Calculated properties

GaMnV (I4mm) was studied in MACE-MPA-0 (machine-learned potential), where its B0 equals 146 GPa.
A sheet of Ge2SSe3 was studied in DFT (PBEsol) (remark: doubtful), where its electron affinity equals 5.85 eV.
Ni2MoMnTi4 (P4/mmm) was studied in hybrid DFT (HSE06), where its V/N equals 13.9 Å^3/atom.
BaIn2O4 (P21/m) (+1.6% biaxial strain in the (100) plane, other dimensions held) was studied in hybrid DFT (HSE06), where its calculated band gap equals 3.53 eV. As measured, unstrained BaIn2O4 (monoclinic, P21/c) has a band gap of 2.8 eV (powder, diffuse reflectance).
Ni4Cu5Sn3 (P3m1) was studied in hybrid DFT (HSE06), where its V/N equals 13.5 Å^3/atom.
Within MS0, CuAg4Co3 (P2/m) (biaxially strained by +1.5% in the (001) plane) is found to have a net spin moment of 0.77 μ_B/atom.
Cu8PtFe2 (C2/m) was studied in DFT (r2SCAN), where its theoretical density equals 10.21 g cm⁻³, its mean NN distance equals 2.519 angstrom, its a-axis lattice constant equals 13.28 angstrom, its unit-cell parameter b equals 3.578 angstrom, its c-axis lattice parameter equals 5.760 angstrom and its ∠(a, c) of the conventional cell equals 104.5 degrees.
Al2Co5V (R-3m) was studied in MACE-MPA-0 (machine-learned potential), where its V/N equals 11.6 Å^3/atom.